Computed values

Ag3Li2NaC6 (R32) | r²SCAN+D3(BJ)-ATM+SOC | cell volume per atom 17.5 Å3/atom
YSc2InN4 (Cmmm), +0.5% biaxial strain in the (001) plane | PET-OMAD-S (machine-learned potential) | cell volume per atom 12.4 Å3/atom
L10 CuAu | rVV10+SOC | cell volume per atom 15.3 Å3/atom [experimental value: volume = 14.39 Å³/atom (diffraction)]
LaPtNiSi (R3m) | r²SCAN+rVV10 | cell volume per atom 18.8 Å3/atom
rock-salt BaO (Fm-3m) | r²SCAN | cell volume per atom 21.3 Å3/atom
AlGa2B2Sb5 (R3m) | LAK | cell volume per atom 25.9 Å3/atom
GeS2 (I-42d) | DFT-LDA (remark: doubtful: it relaxed to a cell whose proportions differ from the given one's by over 8%) | cell volume per atom 21.9 Å3/atom [experimental value: volume = 22.88 Å³/atom (diffraction)]
IrCuHf2 (Fm-3m) | r²SCAN-L | cell volume per atom 17.2 Å3/atom